First-principles data

VLu₃O₇ (C2/m) was studied in r²SCAN, where its bulk modulus equals 119 GPa.

In₂Ti₅C₃ (R3̄m) was studied in PBEsol, where its bulk modulus equals 153 GPa.

Within r²SCAN, Li2MgTiO4 (Pmn21) is found to have a bulk modulus of 84 GPa.

ordered Ga₀.₂Al₀.₈As (R3m) was studied in r²SCAN, where its bulk modulus equals 75 GPa.

Within r²SCAN, RhPO4 (Imma) is found to have a bulk modulus of 125 GPa.

In₂Ag₂Te₃Se (C2) was studied in r2SCAN+rVV10, where its bulk modulus equals 46 GPa.

Ga₉Cu₃₇Si₆ (R3m) was studied in r²SCAN, where its bulk modulus equals 149 GPa.

Within r2SCAN+rVV10, SrIn2P2 (P63/mmc) is found to have a bulk modulus of 59 GPa.

Within r2SCAN+rVV10, ZnInNS (R3m) is found to have a bulk modulus of 108 GPa.

Within r²SCAN, Ba2PdO2F2 (I4/mmm) is found to have a bulk modulus of 90 GPa.

Within r2SCAN+rVV10, Sb2Se3 (P21/m) is found to have a bulk modulus of 27 GPa. Experimentally, Sb2Se3 (Pnma) has a bulk modulus of 32.7 GPa (powder, pressure-volume equation of state).

orthorhombic silver aluminum oxide was studied in r²SCAN, where its bulk modulus equals 122 GPa.